NdGaO3 (P63cm) / DFT-r2SCAN / density: 6.44 g/cm3 / energy relative to competing phases: 104 meV per atom [experiment: NdGaO3 (perovskite, Pnma): density 7.561 g/cm³ (from unit-cell volume)]
Ca3TeSe2 (Immm) / r2SCAN+rVV10 / bulk modulus B$_{0}$: 49 GPa
NaTeF$_{5}$ (No. 62) / r2SCAN+rVV10 / volume per atom: 14.7 Å³ per atom [experiment: volume 15.44 Å³/atom (diffraction)]
Er2Si2O7 (C2/m) / DFT-HSE06 / volume per atom: 12.8 Å³ per atom [experiment: Er2Si2O7 (P21/c): volume 12.69 Å³/atom (diffraction)]